Volume: calculated and measured

C6H10BaNiO11 (Cc): expt.: 10.39 Å³/atom (294 K, diffraction) | calculated: r2SCAN+U+rVV10 10.13 Å³/atom
NiP4O11 (P-1): expt.: 12.17 Å³/atom (diffraction) | calculated: r2SCAN+U 12.23 Å³/atom
Ba3SrNb2O9 (P63/m): expt.: 16.36 Å³/atom (diffraction) | calculated: r2SCAN 16.52 Å³/atom; r2SCAN+rVV10 16.3 Å³/atom; HSE06 16.47 Å³/atom
C16H14Cl2Mo2N6O5 (P-1): expt.: 11.96 Å³/atom (180 K, diffraction) | calculated: r2SCAN+rVV10 11.61 Å³/atom
C8H16N6O6S2 (P-1): expt.: 9.47 Å³/atom (296 K, diffraction) | calculated: r2SCAN+rVV10 9.1 Å³/atom
NiAs-type CoS: expt.: 12.66 Å³/atom (diffraction) | calculated: HSE06 12.23 Å³/atom; PBEsol 11.89 Å³/atom; LDA 11.65 Å³/atom
C5H7ON3S·3H2O (P-1): expt.: 9.61 Å³/atom (293 K, diffraction) | calculated: r2SCAN+rVV10 8.8 Å³/atom
Zn(OH)F (Pnma): expt.: 9.38 Å³/atom (diffraction) | calculated: AM05 9.44 Å³/atom; PBEsol 9.357 Å³/atom; optPBE-vdW 9.873 Å³/atom